{"compound": "MgMnTeO6", "space_group": "P312, no. 149", "system": "at 8 gigapascals", "method": "PBEsol+DMFT", "remark": "not the ground state", "largest lasting moment of a d shell in the paramagnet [μB]": 2.930, "largest instantaneous moment of a d shell [μB]": 3.133}
{"compound": "Sb4S2SeTe3", "space_group": "Imm2, no. 44", "method": "HSE06 hybrid DFT", "density of states within about 0.2 eV of the Fermi level [states/eV per atom]": 0.291}
{"compound": "La2YScGa4", "space_group": "P4/mmm, no. 123", "method": "DFT (PBEsol)", "calculated band gap [eV]": 0.00}
{"compound": "HfZrTi6Mn4", "space_group": "I4/mmm, no. 139", "system": "at 15 gigapascals", "method": "r2SCAN meta-GGA", "lattice constant a [Å]": 4.156, "lattice constant c [Å]": 19.48, "density [g/cm³]": 7.668, "mean distance to the nearest neighbour [Å]": 2.553, "shortest distance from Mn to its first shell of neighbours [Å]": 2.456, "longest distance from Mn to its first shell of neighbours [Å]": 2.552}
{"compound": "MgBi2Te4", "space_group": "R-3m, no. 166", "method": "r2SCAN+D3(BJ)", "volume [Å³/atom]": 32.4}
{"compound": "SnTiO3", "space_group": "Amm2", "system": "on the lattice of GeTiO3", "method": "r2SCAN meta-GGA", "hole mass (harmonic mean over directions) [m_e]": 0.452}
{"compound": "Ca5Au4Cd", "space_group": "P4/mmm, no. 123", "method": "HSE06 hybrid DFT", "remark": "doubtful: it includes the strain energy of another functional's geometry", "energy of formation [eV/atom]": -0.64}
{"compound": "InAt", "space_group": "Fm-3m, no. 225", "method": "LAK", "volume [Å³/atom]": 48.9}
{"compound": "VPt3", "space_group": "Pm-3m, no. 221", "system": "(001) plane strained biaxially by +3%, remaining dimensions unchanged", "method": "MEAM (force field)", "energy relative to the unstrained cell [meV/atom]": 44.10, "mean in-plane stress, positive in tension [GPa]": 15.26}
{"compound": "Fe2GaC", "space_group": "P-6m2", "system": "-3% biaxial strain in the (10-10) plane", "method": "SOGGA", "net moment [μB/atom]": 0.00}
{"compound": "NiIn2S4", "space_group": "I-4, no. 82", "method": "DFT (PBEsol)", "net moment [μB/atom]": 0.28}
{"compound": "CaCuF6", "space_group": "C2/m, no. 12", "method": "SevenNet-0 (machine-learned potential)", "lowest optical phonon at the zone centre (negative if imaginary) [cm⁻¹]": 49.20}
{"compound": "Au8Al", "space_group": "C2/m, no. 12", "method": "EAM (force field)", "volume [Å³/atom]": 17.0}
{"compound": "ilmenite-type ZnSnO3", "space_group": "R-3", "system": "-1% uniaxial strain along [0001]", "method": "HSE06 hybrid DFT", "calculated smallest direct gap [eV]": 3.468, "hole mass (harmonic mean over directions) [m_e]": 2.850, "energy relative to the unstrained cell [meV/atom]": 0.769, "uniaxial stress, positive in tension [GPa]": -1.872, "expt.": "unstrained ZnSnO3 (R-3): band gap = 3.7 eV (powder, optical absorption)"}
{"compound": "HfZrSnO6", "space_group": "P3m1, no. 156", "method": "r2SCAN meta-GGA", "density [g/cm³]": 8.229, "mean distance to the nearest neighbour [Å]": 2.185, "lattice constant a [Å]": 3.554, "lattice constant c [Å]": 8.936, "mean distance from the Sn site to its 8 nearest neighbours [Å]": 2.199}
{"compound": "ScPdNiGa", "space_group": "P63mc", "method": "HSE06 hybrid DFT", "density of states within about 0.2 eV of the Fermi level [states/eV per atom]": 0.524}
{"compound": "FeIr2Ga3", "space_group": "P4/mmm, no. 123", "method": "DFT (PBEsol)", "bulk modulus [GPa]": 232}
{"compound": "Cd4MgSTe4", "space_group": "R3m, no. 160", "method": "r2SCAN meta-GGA", "elastic Debye temperature [K]": 173.8}
{"compound": "AuGeSb", "space_group": "F-43m, no. 216", "system": "uniaxial [110] strain of +1%", "method": "HSE12s", "calculated band gap [eV]": 0.00}
{"compound": "Co4PdPt3", "space_group": "P-6m2, no. 187", "method": "MACE-MPA-0 (machine-learned potential)", "lowest optical phonon at the zone centre (negative if imaginary) [cm⁻¹]": 82.45}
{"compound": "Y2TaNbO8", "space_group": "P2, no. 3", "method": "SevenNet-l3i5 (machine-learned potential)", "remark": "without LO-TO splitting", "top optical phonon [cm-1]": 780}
{"compound": "BiSe2", "space_group": "P-1, no. 2", "system": "at 4 gigapascals", "method": "r2SCAN+D3(BJ)", "volume [Å³/atom]": 26.2}
{"compound": "LiZrIrSn", "space_group": "P-43m", "method": "PET-OMAD-S (machine-learned potential)", "volume [Å³/atom]": 17.0}
{"compound": "Na2SnCl4I2", "space_group": "I4/mmm", "method": "MACE-MPA-0 (machine-learned potential)", "energy of formation [eV/atom]": -1.19}